DFT results

- Sr2ZnMoO6 [Fm-3m, no. 225], +1.5% (110) biaxial strain: MACE-MPA-0 (machine-learned potential) energy relative to the unstrained structure 4.198 meV/atom, average of the two in-plane principal stresses (tension taken as positive) 3.376 GPa
- NaFeF3 [Cmcm, no. 63], +0.5% (010) biaxial strain: PBE cell length a 3.163 Å, unit-cell parameter b 10.39 Å, lattice parameter c 7.513 Å, density 3.656 g/cm3, average distance from each atom to its closest neighbor 2.144 Å, shortest Na–neighbor distance in the first coordination shell 2.333 Å [lab value: NaFeF3 (Cmcm): a = 3.138, b = 10.209, c = 7.459 Å (on the paper's own axes)]
- MgAl2Se4, two-dimensional (2D) nanosheet: PBE IP 4.68 eV
- In4As3P [P-43m, no. 215], +2.4% (001) biaxial strain, out-of-plane dimension fixed: PBE lowest Γ-point phonon frequency excluding acoustic modes (imaginary reported as negative) 54.55 1/cm
- InGaSb2 [P3m1, no. 156]: r2SCAN+rVV10 heat of formation -0.16 eV per atom
- ZrSnS4, two-dimensional (2D) nanosheet, fixed ZrSnSe4 cell: LDA EA 6.59 eV
- Ga2B3P5 [Imm2, no. 44], -2.4% [001] uniaxial strain: PET-OMAD-S+D3(BJ) (machine-learned potential) volume per atom 14.0 Å^3/atom
- Eu2CoMoO6 [Immm, no. 71]: PBE+U max. atomic spin moment ms 6.710 μB
- GaSbP2 [P-4m2, no. 115], fixed GaAlP2 cell: PET-OMat-S (machine-learned potential) (remark: without LO-TO splitting) highest Γ-point phonon frequency 396 1/cm
- Ca2PbO4 [Pbam, no. 55]: PBE+D3(BJ) (remark: doubtful: it includes the strain energy of another functional's geometry) heat of formation -2.26 eV per atom
- bixbyite In2O3 [Ia-3, no. 206], -2% (001) biaxial strain: PBEsol energy relative to the unstrained structure 8.460 meV/atom, average of the two in-plane principal stresses (tension taken as positive) -5.002 GPa
- Sn2Si3 [Imm2, no. 44]: MACE-MPA-0 (machine-learned potential) volume per atom 25.8 Å^3/atom
- Sc2MgSnO6 [P-6m2, no. 187]: PBE reciprocal of the direction-averaged inverse hole effective mass 1.090 m_0
- LiBaP [P-62m, no. 189]: HSE06 calculated band gap Eg 1.40 eV
- Pd2Co7Sn3 [P3m1]: PET-OMat-S (machine-learned potential) c11 217.6 GPa, c12 135.9 GPa, c13 103.6 GPa, c33 227.0 GPa, c44 18.12 GPa
- CdHg4S5 [I-4m2, no. 119]: PBEsol volume per atom 25.2 Å^3/atom
- InScO3 [P63/mmc, no. 194]: PBE (remark: without LO-TO splitting) highest Γ-point phonon frequency 613 1/cm
- TaCrN2 [P-3m1, no. 164]: r2SCAN N(E) within ~0.2 eV of EF 0.290 states/eV per atom, average Fermi velocity 4.762 10⁵ m/s, near-EF spin polarization 5.76 %, max. atomic spin moment ms 2.790 μB
- BaCaCu2O4 [Amm2, no. 38]: PBE volume per atom 15.3 Å^3/atom
- Ba3ZrTi2O9 [P4/mmm]: r2SCAN (remark: doubtful) reciprocal of the direction-averaged inverse hole effective mass 1.287 m_0
- NaAlSi [P4/nmm], +0.5% biaxial strain in the (110) plane: PBE volume per atom 21.1 Å^3/atom [lab value: unstrained NaAlSi (P4/nmm): volume 21.03 Å³/atom (diffraction)]
- In5AlP6 [P-4m2, no. 115], +1.2% [001] uniaxial strain: GFN1-xTB (tight binding) volume per atom 25.7 Å^3/atom
- ZrSi2 [Cmcm, no. 63], +3.6% (001) biaxial strain: PBE volume per atom 17.7 Å^3/atom [lab value: unstrained ZrSi2 (Cmcm): volume 16.79 Å³/atom (diffraction)]
- Cd4S3Se [P3m1, no. 156]: Stillinger-Weber (force field) K0 59 GPa
- TiNiSi4 [R-3m, no. 166], under uniaxial strain of +1% in the [11-20] direction, other dimensions fixed: PBEsol calculated band gap Eg 0.00 eV
- KRbGe2O3 [R-3m, no. 166], fixed KRbSn2O3 cell: PBE calculated band gap Eg 1.13 eV
- SnMoS2Se2 [P3m1]: rVV10 heat of formation -0.35 eV per atom
- ZrTi3Si8 [C222], +1.5% biaxial strain in the (001) plane: PBE longest Ti–X distance (X = first-shell neighbor) 2.900 Å, εzz (z normal to the (001) plane) -0.489 %
- Cd4ZnSeS4 [Cm, no. 8], +2.4% [010] uniaxial strain: BLYP calculated band gap Eg 0.91 eV
- Hf3SnO8 [P-4m2, no. 115], at a pressure of 4 GPa: PBE calculated minimum vertical band gap 2.745 eV
- Al2PAs [R3m], +4.5% biaxial strain in the (0001) plane: r2SCAN energy relative to the unstrained structure 46.79 meV/atom, average of the two in-plane principal stresses (tension taken as positive) 7.202 GPa
- CsCl-type RuZr: r2SCAN N(E) within ~0.2 eV of EF 0.266 states/eV per atom, average Fermi velocity 7.262 10⁵ m/s